formula & space group & system & method & remark & result & experiment \\
\hline
fluorite-type NiSi$_2$ & - & (111) plane strained biaxially by +2.4% & r2SCAN+rVV10 & - & volume 13 Å³/atom & unstrained NiSi2 (Fm-3m): volume = 13.17 Å³/atom (diffraction) \\
tetragonal PtPdSi & P4/nmm, no. 129 & - & hybrid DFT (HSE06) & - & density of states within about 0.2 eV of the Fermi level 0.091 states/eV per atom & - \\
tetragonal Ti$_5$WGa$_2$ & I4/mmm, no. 139 & - & hybrid DFT (HSE06) & - & computed band gap 0.0 eV & - \\
tetragonal LaTiAs & P4/nmm, no. 129 & - & DFT (PBEsol) & - & formation energy -1.0 eV/atom & - \\
tetragonal MnPt$_8$ & I4/mmm, no. 139 & [100]–[001] shear strain: +6.75% & HISS & doubtful & energy relative to the unstrained cell 26.98 meV/atom; shear stress 8.495 GPa & - \\
rhombohedral Zr$_2$PdAl$_3$ & R$\bar{3}$m, no. 166 & - & hybrid DFT (HSE06) & - & volume 17 Å³/atom & - \\
orthorhombic PbZn$_4$Se$_5$ & Imm2, no. 44 & - & DFT (PBEsol) & - & volume 25 Å³/atom & - \\
Sr2PtPd3 & R-3m & - & DFT (PBEsol) & - & lowest optical phonon at the zone centre (negative if imaginary) 83.05 cm⁻¹; resistivity from phonons at 300 K (in the basal plane) 26.63 μΩ cm; resistivity from phonons at 300 K (along c) 16.35 μΩ cm; electron-phonon coupling constant λ 0.252; electrons' mean free path at 300 K 8.803 nm & - \\
rhombohedral K$_3$ScCl$_6$ & R$\bar{3}$, no. 148 & uniaxial strain ε = +0.8% along [0001] & hybrid DFT (HSE06) & - & lattice constant a 7.712 Å; lattice constant c 18.23 Å; density 1.988 g/cm³; mean distance to the nearest neighbour 2.693 Å; shortest distance from Cl to its first shell of neighbours 2.500 Å; longest distance from Cl to its first shell of neighbours 2.500 Å & - \\
tetragonal CuAgB$_2$S$_4$ & I$\bar{4}$, no. 82 & (100) plane strained biaxially by -1.2% & r2SCAN+D4 & - & volume 15 Å³/atom & - \\
La4Ge2Br3Cl & Cm & - & HSE06+D3(BJ) & - & computed band gap 0.7 eV & - \\
rhombohedral CaAl$_2$B$_2$O$_7$ & R32, no. 155 & - & DFT (PBEsol) & - & volume 13 Å³/atom & - \\